formula & symmetry & case & method & result & experiment \\
\hline
ordered Mg$_{0.75}$Cd$_{0.25}$F$_2$ & C2/m & on the lattice of Mg3ZnF8 & DFT-PBEsol & mean nearest-neighbour distance 1.968 Å; average of the 6 shortest interatomic distances from the Cd site 2.177 Å & - \\
Ru$_2$Cu & Fm$\bar{3}$m & on the lattice of Al2Cu & DFT-PBEsol & D(E) averaged from about 0.2 eV below to about 0.2 eV above E$_F$ 1.685 states/eV per atom; Fermi-surface average of v$_F$ 3.234 10⁵ m/s & - \\
cubic InP & F$\bar{4}$3m & +2% biaxial strain in the (001) plane & HSE06@PBE & calculated min. direct gap 0.809 eV & unstrained InP (sphalerite, F-43m): band gap = 1.35 eV (at Γ) \\
InBr3 & R-3 & - & DFT (LDA) & calculated min. direct gap 2.284 eV & - \\
Ta$_2$O$_5$ & Cmmm & +0.8% uniaxial strain along [100] & DFT (r2SCAN) & mean atomic volume 14 A^3/atom & unstrained Ta2O5 (Pmmm): volume = 12.73 Å³/atom (diffraction) \\
Ba$_2$SbNbO$_6$ & Amm2 & - & DFT-PBE & mean atomic volume 17 A^3/atom & - \\
LaPt$_4$In & F$\bar{4}$3m & - & DFT-PBEsol & mean atomic volume 19 A^3/atom & - \\
BaSrNBr & R3m & -1.2% uniaxial strain along [0001] & DFT-PBEsol & electron band mass 0.55 m_e & - \\